First-principles data

At the RPBE level, a (0001)-oriented surface of Co$_5$Mn$_6$Ge in P3m1 (slab: large) shows a DFT (RPBE) adsorption energy for H* of -0.46 eV, a DFT-RPBE OH adsorption energy of -0.73 eV and a ΔE_H* − ΔE_OH* from RPBE of 0.27 eV.
According to DFT-r2SCAN, RuScGe$_2$ in Pbam has a compression modulus of 147 GPa.
In experiments on Ag2In2GeSe6 (Cc), the band gap is 1.55 eV (300 K, optical absorption edge) and the optical gap is 1.55 eV (single crystal, 300 K). At the DFT-HSE06 level, Ag2In2GeSe6 in Cc shows a calculated minimum direct band gap of 1.48 eV, a calculated band gap in the presence of spin-orbit coupling of 1.47 eV, a ρ of 5.48 g/cc and a decomposition energy (negative if stable) of 14 meV/atom.
At the PBE0 level, Zr$_8$MnSi$_7$O$_{32}$ in C2 (remark: the magnetic order is undecided) shows a largest atomic magnetic moment of 2.41 Bohr magnetons and a magnetization of 0.07 T.
At the DFT-PBEsol level, NbCrCaSrO$_6$ in Pc shows an average volume per atom of 11.6 Å³/atom.
At the DFT-r2SCAN level, ZnBe$_2$Ru in P4/mmm shows an average volume per atom of 10.6 Å³/atom.
At the DFT-HSE06 level, NbCoO$_4$ in C2/m shows a calculated electronic band gap of 3.37 eV.
According to DFT-r2SCAN, LiRhGe in P4/nmm has an average volume per atom of 16.7 Å³/atom.